Computed values

MoPd2 (Immm)
functional: PBEsol
remark: without LO-TO splitting
top optical phonon: 219 cm⁻¹

Ba4Hf3O10 (I4/mmm)
functional: AM05
remark: doubtful: it includes the strain energy of another functional's geometry
energy of formation: -3.3 eV per atom

InAl2N3 (P3m1, trigonal), -3% uniaxial strain along [0001]
functional: DD-RSH-CAM
theoretical band gap: 2.9 eV

ZrV3In2C2 (P3m1, trigonal)
functional: r2SCAN
volume: 15 Å³ per atom

rock-salt PbSe (Fm-3m), +2.4% biaxial strain in the (110) plane, other dimensions held
functional: LDA
remark: without LO-TO splitting
top optical phonon: 42 cm⁻¹
expt.: unstrained PbSe (NaCl type, Fm-3m): zone-centre TO phonon = 44 cm⁻¹ (77 K)

Ra2AuInO4 (P4/mmm), +1.5% biaxial strain in the (110) plane
functional: r2SCAN
volume: 19 Å³ per atom

ordered RbVBr2.5Cl0.5 (Amm2, orthorhombic)
functional: PET-OMat-S (machine-learned potential)
remark: not the ground state; without LO-TO splitting
top optical phonon: 286 cm⁻¹

Mg3Zn3S2Te2Se2 (Cm, monoclinic)
functional: r2SCAN
volume: 25 Å³ per atom

BNbO4 (F-43m, cubic)
functional: BLYP
volume: 19 Å³ per atom
expt.: BNbO4 (I41/amd): volume = 8.81 Å³/atom (diffraction)

BaSr2Sb2 (P-3m1, trigonal)
functional: B1WC
theoretical smallest direct gap: 1.626 eV

Cu3O (P-31m)
functional: PBEsol
density of states within about 0.4 eV of the Fermi level: 0.274 states/eV per atom
highest zone-centre vibration of the computed cell: 428.0 cm⁻¹

In3S2 (R-3m)
functional: r2SCAN+SOC
density of states within about 0.2 eV of the Fermi level: 0.158 states/eV per atom

Nb2GaC MAX phase (P63/mmc), +2.4% biaxial strain in the (10-10) plane
functional: HSE06
volume: 15 Å³ per atom

ScSbV2O8 (P2, monoclinic)
functional: HSE06
lowest optical phonon at the zone centre (negative if imaginary): 24.06 cm⁻¹

ordered In0.5Al0.5N (R-3m, rhombohedral), at 2.5 GPa
functional: r2SCAN
lattice constant a: 3.064 Å
lattice constant c: 15.23 Å
density: 6.827 g/cm³
mean distance to the nearest neighbour: 2.133 Å
shortest distance from N to its first shell of neighbours: 2.083 Å
longest distance from N to its first shell of neighbours: 2.281 Å

Sc2InY2N5 (I4mm, tetragonal)
functional: HSEsol
theoretical smallest direct gap: 1.187 eV
hole mass (harmonic mean over directions): 0.385 m_e